{"compound": "Li₂Cd₂PSb", "space_group": "#160", "method": "PBEsol", "remark": "without LO-TO splitting", "maximum zone-center phonon frequency (no LO-TO splitting) [1/cm]": 309}
{"compound": "CaAg₄Sb₂", "space_group": "#166", "method": "optB88-vdW", "remark": "without LO-TO splitting", "maximum zone-center phonon frequency (no LO-TO splitting) [1/cm]": 153}
{"compound": "TaPt", "space_group": "P4/mmm", "method": "PET-OMat-S (machine-learned potential)", "remark": "without LO-TO splitting", "maximum zone-center phonon frequency (no LO-TO splitting) [1/cm]": 160}
{"compound": "Cd3Zn4Se7", "space_group": "R3m", "system": "+2% biaxial strain in the (0001) plane, other dimensions held", "method": "Stillinger-Weber (force field)", "remark": "without LO-TO splitting", "maximum zone-center phonon frequency (no LO-TO splitting) [1/cm]": 310}
{"compound": "YTiNO2", "space_group": "I212121", "method": "MACE-MPA-0 (machine-learned potential)", "remark": "without LO-TO splitting", "maximum zone-center phonon frequency (no LO-TO splitting) [1/cm]": 803}
{"compound": "PbZnS2", "space_group": "Pmn21", "system": "at 1 GPa", "method": "rVV10", "remark": "without LO-TO splitting", "maximum zone-center phonon frequency (no LO-TO splitting) [1/cm]": 330}
{"compound": "ordered SrS₀.₂₅Se₀.₇₅", "space_group": "#123", "method": "SevenNet-l3i5 (machine-learned potential)", "remark": "without LO-TO splitting", "maximum zone-center phonon frequency (no LO-TO splitting) [1/cm]": 203}
{"compound": "TiSnS2Se2", "space_group": "Pm", "system": "at 2 GPa", "method": "r2SCAN+D3(BJ)", "remark": "without LO-TO splitting", "maximum zone-center phonon frequency (no LO-TO splitting) [1/cm]": 340}
{"compound": "rock-salt RbI", "space_group": "#225", "method": "PBEsol", "remark": "without LO-TO splitting", "maximum zone-center phonon frequency (no LO-TO splitting) [1/cm]": 74, "experiment": "RbI (Fm-3m): highest zone-centre phonon 76 cm⁻¹ (film, far-infrared transmission)"}
{"compound": "NiPtF6", "space_group": "R-3", "method": "PBEsol", "remark": "without LO-TO splitting", "maximum zone-center phonon frequency (no LO-TO splitting) [1/cm]": 556}
{"compound": "MgSc₂Se₄", "space_group": "#121", "method": "r2SCAN", "remark": "without LO-TO splitting", "maximum zone-center phonon frequency (no LO-TO splitting) [1/cm]": 299}
{"compound": "KNa2VO4", "space_group": "I-42m", "system": "at 7.5 GPa", "method": "LDA+U", "remark": "without LO-TO splitting", "maximum zone-center phonon frequency (no LO-TO splitting) [1/cm]": 858}
{"compound": "CuInAl₃GaSe₈", "space_group": "#160", "method": "r2SCAN", "remark": "without LO-TO splitting", "maximum zone-center phonon frequency (no LO-TO splitting) [1/cm]": 361}
{"compound": "Pb₂Fe₂OS₂F₂", "space_group": "#139", "method": "PBEsol", "remark": "without LO-TO splitting", "maximum zone-center phonon frequency (no LO-TO splitting) [1/cm]": 541}
{"compound": "1T-SnSe2", "space_group": "P-3m1", "system": "+3% biaxial strain in the (0001) plane", "method": "rev-vdW-DF2", "remark": "without LO-TO splitting", "maximum zone-center phonon frequency (no LO-TO splitting) [1/cm]": 218}
{"compound": "Ga₂MoWO₈F₂", "space_group": "#115", "system": "ε_[100] = -1.6%, uniaxial", "method": "r2SCAN", "remark": "without LO-TO splitting", "maximum zone-center phonon frequency (no LO-TO splitting) [1/cm]": 1035}
{"compound": "PtS₂Cl₂", "space_group": "#12", "system": "ε_[010] = +0.8%, uniaxial", "method": "HSE06+D3", "remark": "without LO-TO splitting", "maximum zone-center phonon frequency (no LO-TO splitting) [1/cm]": 489}
{"compound": "Sr₃Hg₂Mg₂P₄", "space_group": "#164", "method": "PET-OMAD-S (machine-learned potential)", "remark": "without LO-TO splitting", "maximum zone-center phonon frequency (no LO-TO splitting) [1/cm]": 328}
{"compound": "MnFe₂Pt", "space_group": "#139", "method": "PBEsol", "remark": "not the ground state; without LO-TO splitting", "maximum zone-center phonon frequency (no LO-TO splitting) [1/cm]": 299}
{"compound": "Mg₂ScPt₃", "space_group": "#123", "method": "PBEsol", "remark": "without LO-TO splitting", "maximum zone-center phonon frequency (no LO-TO splitting) [1/cm]": 350}
{"compound": "BaMgPd₂In₂", "space_group": "#164", "method": "PET-OMAD-S (machine-learned potential)", "remark": "without LO-TO splitting", "maximum zone-center phonon frequency (no LO-TO splitting) [1/cm]": 225}
{"compound": "RbCa₂TaO₅", "space_group": "#71", "method": "PBEsol", "remark": "without LO-TO splitting", "maximum zone-center phonon frequency (no LO-TO splitting) [1/cm]": 725}
{"compound": "Ti3MoCu2", "space_group": "P-3m1", "method": "PBEsol", "remark": "without LO-TO splitting", "maximum zone-center phonon frequency (no LO-TO splitting) [1/cm]": 250}
{"compound": "CdHg₂Zn₂Se₅", "space_group": "#119", "method": "LDA", "remark": "without LO-TO splitting", "maximum zone-center phonon frequency (no LO-TO splitting) [1/cm]": 221}
{"compound": "Cd₆S₃Se₂Te", "space_group": "#157", "method": "PBEsol", "remark": "without LO-TO splitting", "maximum zone-center phonon frequency (no LO-TO splitting) [1/cm]": 264}
{"compound": "Pb₄HgS₅", "space_group": "#166", "method": "PBEsol", "remark": "without LO-TO splitting", "maximum zone-center phonon frequency (no LO-TO splitting) [1/cm]": 236}
{"compound": "Ba2PbGeO6", "space_group": "P21", "method": "MACE-MPA-0 (machine-learned potential)", "remark": "without LO-TO splitting", "maximum zone-center phonon frequency (no LO-TO splitting) [1/cm]": 715}
{"compound": "Cs₃K₂AgSb₂", "space_group": "#166", "system": "(0001) biaxial strain, ε_∥ = -4.5%, ε_⊥ = 0", "method": "HSE06", "remark": "without LO-TO splitting", "maximum zone-center phonon frequency (no LO-TO splitting) [1/cm]": 176}
{"compound": "Ca2Cu2NAs", "space_group": "P-6m2", "method": "PBEsol", "remark": "without LO-TO splitting", "maximum zone-center phonon frequency (no LO-TO splitting) [1/cm]": 314}
{"compound": "B20 PtAl", "space_group": "#198", "method": "CHGNet 0.3.0 (machine-learned potential)", "remark": "without LO-TO splitting", "maximum zone-center phonon frequency (no LO-TO splitting) [1/cm]": 282}
{"compound": "LaTi₂Ir₃", "space_group": "#123", "method": "HSE06", "remark": "without LO-TO splitting", "maximum zone-center phonon frequency (no LO-TO splitting) [1/cm]": 356}
{"compound": "MgAs2O6", "space_group": "P-31m", "system": "-2.4% uniaxial strain along [11-20]", "method": "PBEsol", "remark": "without LO-TO splitting", "maximum zone-center phonon frequency (no LO-TO splitting) [1/cm]": 739}